revPBE run on wurtzite CdSe [No. 186] finished: theoretical E_g^dir = 0.570 eV; vs experimental value: band gap = 1.7 eV (bulk)
r2SCAN run on GeSi2 [P3m1] finished: theoretical E_g^dir = 1.556 eV
r2SCAN run on Sn2RbCsBr6 [No. 123], +1% equibiaxial strain in (100) finished: theoretical E_g^dir = 0.740 eV
GW (G0W0@PBE) run on WMoSeTe3 [P3m1] (remark: doubtful) finished: theoretical E_g^dir = 1.359 eV
HSE06 run on β-Sn3N4 finished: theoretical E_g^dir = 1.373 eV; vs experimental value: Sn3N4 (γ, spinel, Fd-3m): band gap = 1.55 eV
r2SCAN+D3(BJ) run on orthorhombic Bi2S3, +2.4% equibiaxial strain in (001) finished: theoretical E_g^dir = 1.586 eV; vs experimental value: Bi2S3 (Pnma): smallest direct gap = 1.7 eV (electrodeposited film)
HSE06+D3(BJ) run on Sn5CdO6 [No. 8], [100] axis strained uniaxially by -1.5% finished: theoretical E_g^dir = 1.874 eV
PBE run on YAlO3 [R32], +2% biaxial strain in the (0001) plane, other dimensions held finished: theoretical E_g^dir = 3.887 eV
PBEsol run on ordered Ge0.25Si0.75O2 [No. 10], [100] axis strained uniaxially by +1% finished: theoretical E_g^dir = 3.802 eV
rev-vdW-DF2 run on ordered InSe0.25S0.75 [No. 6] finished: theoretical E_g^dir = 1.393 eV
GW (G0W0@PBE) run on ordered Ga0.75Al0.25As [No. 38], 8 GPa finished: theoretical E_g^dir = 1.758 eV; vs experimental value: Ga0.75Al0.25As (alloy, F-43m): band gap = 1.81 eV (film, 300 K, direct, reflectivity)
PBEsol run on Ba2ZrPbO6 [P4/mmm], +1% uniaxial strain along [001] finished: theoretical E_g^dir = 0.788 eV
WC run on AlGa2P2As [No. 156] finished: theoretical E_g^dir = 1.379 eV
GFN1-xTB (tight binding) run on HfTi3O8 [P2], +2.25% biaxial strain in the (001) plane, other dimensions held finished: theoretical E_g^dir = 1.853 eV
HSE06@PBE run on R-Nb2O5 [C2/m], -2% biaxial strain in the (001) plane (remark: doubtful: the result may owe much to the strain of another method's geometry) finished: theoretical E_g^dir = 5.189 eV; vs experimental value: unstrained Nb2O5 (orthorhombic T-phase, Pbam): band gap = 3.42 eV (powder, UV-vis spectroscopy)
HSE06@PBE run on LiNbO2 [P63/mmc], -2% biaxial strain in the (11-20) plane finished: theoretical E_g^dir = 2.217 eV
r2SCAN+D3(BJ) run on SrPbF4 [P4/nmm] finished: theoretical E_g^dir = 4.671 eV
r2SCANh run on Cu4CdCaSn2S8 [P-42m] finished: theoretical E_g^dir = 1.198 eV
PBEsol run on Sn2TiS3Se3 [No. 156] finished: theoretical E_g^dir = 0.316 eV
HSE06@PBE run on Sb2Ga2PAs3 [No. 6] finished: theoretical E_g^dir = 1.341 eV
r2SCAN run on ZrSi3O8 [Fmm2], -3% uniaxial strain along [001] finished: theoretical E_g^dir = 5.529 eV
PBE+D3 run on Cd4SSeTe2 [No. 6], 1 GPa finished: theoretical E_g^dir = 0.384 eV
AM05 run on SnF2 [No. 225] finished: theoretical E_g^dir = 3.423 eV
LDA run on ordered Si0.5Ge0.5 [No. 166], -1.5% equibiaxial strain in (11-20) finished: theoretical E_g^dir = 0.986 eV